Calculated properties

- trigonal MgBeO$_{2}$ (magnesium beryllium oxide) in P3m1: DFT (PBEsol) volume 9.4 A^3/atom
- rhombohedral Li-Au-Zn-Cd compound Li$_{2}$AuZnCd$_{4}$ in R3m: DFT (PBEsol) volume 17.2 A^3/atom
- rhombohedral CuSbS$_{2}$ in R3m, at 8 GPa: r2SCAN meta-GGA volume 19.4 A^3/atom; vs observed: CuSbS2 (Pnma) at ambient pressure: volume 20.70 Å³/atom (diffraction)
- monoclinic W-Mo-Ir-Cu compound W$_{3}$MoIr$_{2}$Cu$_{2}$ in Pm: SevenNet-l3i5 (machine-learned potential) volume 14.7 A^3/atom
- Cs2Pb2Cl3Br3 in P-4m2, at 4 GPa: r2SCAN meta-GGA volume 34.5 A^3/atom
- tetragonal Ga-Pt compound Ga$_{2}$Pt in P4/mmm: SevenNet-l3i5 (machine-learned potential) volume 18.3 A^3/atom; vs observed: Ga2Pt (Fm-3m): volume 17.21 Å³/atom (diffraction)
- trigonal W$_{4}$Se$_{7}$Te in P3m1, (0001) in-plane biaxial strain of +3%: GFN1-xTB (tight binding) volume 19.8 A^3/atom
- anatase TiO2 in I41/amd, +2% uniaxial strain along [110]: Buckingham (force field) volume 11.4 A^3/atom; vs observed: unstrained TiO2 (I41/amd): volume 11.35 Å³/atom (298 K, diffraction)
- rhombohedral MgZnO$_{2}$ (magnesium zinc oxide) in R$\bar{3}$m, (0001) in-plane biaxial strain of -1%: CHGNet 0.3.0 (machine-learned potential) volume 9.8 A^3/atom
- pyrite PdSe$_{2}$, -3% strain applied along the [111] axis: PET-MAD-S 1.6 (machine-learned potential) volume 20.3 A^3/atom; vs observed: unstrained PdSe2 (Pbca): volume 21.20 Å³/atom (diffraction)
- rhombohedral Fe-Pt-Ni compound FePtNi$_{2}$ in R$\bar{3}$m: DFT (PBEsol) volume 12.1 A^3/atom
- rhombohedral Ni$_{3}$Tl$_{2}$S$_{2}$ (nickel thallium sulfide) in R$\bar{3}$m: DFT (PBE) volume 18.1 A^3/atom